{"formula": "K2CaC2O6", "sg": "P-3m1", "xc": "r²SCAN", "formation energy [eV atom⁻¹]": -2.15}
{"formula": "intermetallic RhIr8Pt", "sg": "P4/m", "xc": "r²SCAN", "net spin moment [μB per atom]": 0.00}
{"formula": "CuBe2InTe4 (copper beryllium indium telluride)", "sg": "I-42m", "xc": "HSE", "calculated bandgap [eV]": 1.56}
{"formula": "BiC2O4F", "sg": "C2/m", "xc": "HSE", "calculated bandgap [eV]": 4.45}
{"formula": "spinel copper cobalt sulfide", "xc": "r²SCAN", "smallest eigenvalue of the plasma frequency tensor [eV]": 2.53, "solar absorptivity of a planar surface [%]": 57, "daylight transmittance at a film thickness of 200 nm [%]": 0.0, "ratio of the two largest principal plasma energies (smaller/larger)": 1}
{"formula": "Ag2Se (silver selenide)", "sg": "Pbcm", "lab value": "Ag2Se (P212121): formation enthalpy = -42.72 kJ/mol (powder, 298.15 K, EMF of solid-state galvanic cells)", "xc": "r²SCAN", "formation energy [eV atom⁻¹]": -0.14}
{"formula": "Ga2CaGe2O8", "sg": "P-1", "xc": "DD-r²SCANH with spin-orbit coupling", "calculated bandgap [eV]": 6.12}
{"formula": "Nb8S (niobium sulfide)", "sg": "Amm2", "xc": "r²SCAN", "atomic volume [Å3/atom]": 17.6}
{"formula": "CsPd3HgS2 (cesium palladium mercury sulfide)", "sg": "R-3m", "xc": "phonons alone in PBEsol, at 300 K", "electron mean free path λ (300 K) [nm]": 27.1}
{"formula": "ScLiB2C2", "sg": "P-6m2", "xc": "r²SCAN", "lowest optical phonon frequency ω_opt(Γ) [1/cm]": 272, "maximum zone-center phonon frequency without the nonanalytic correction [1/cm]": 1055}
{"formula": "LiNbO3-type zinc metastannate", "sg": "R3c", "xc": "r²SCAN+rVV10", "net spin moment [μB per atom]": 0.00}
{"formula": "sulvanite-type copper tantalum telluride", "xc": "HSE", "calculated bandgap [eV]": 1.72}
{"formula": "HfSnS3 (hafnium tin sulfide)", "sg": "Cmc21", "lab value": "HfSnS3 (orthorhombic, Pnma): density = 5.578 g/cm³ (calculated from X-ray cell)", "xc": "r²SCAN+rVV10", "mass density [g cm⁻³]": 5.72, "E_compound − E_competing phases [meV per atom]": 41, "atomisation energy per atom [eV atom⁻¹]": 5.14}
{"formula": "Li3C2N3O", "sg": "P3m1", "xc": "HSE", "remark": "without LO-TO splitting", "top zone-centre optical mode [1/cm]": 2349}
{"formula": "intermetallic Li4BaAl", "sg": "P-3m1", "xc": "r²SCAN", "mass density [g cm⁻³]": 1.98, "E_compound − E_competing phases [meV per atom]": 33, "atomisation energy per atom [eV atom⁻¹]": 2.04, "electronic density of states at the Fermi level N(E_F) [per eV per atom]": 0.45}
{"formula": "ABW-type AlRbSiO4", "xc": "r²SCAN", "formation energy [eV atom⁻¹]": -3.02}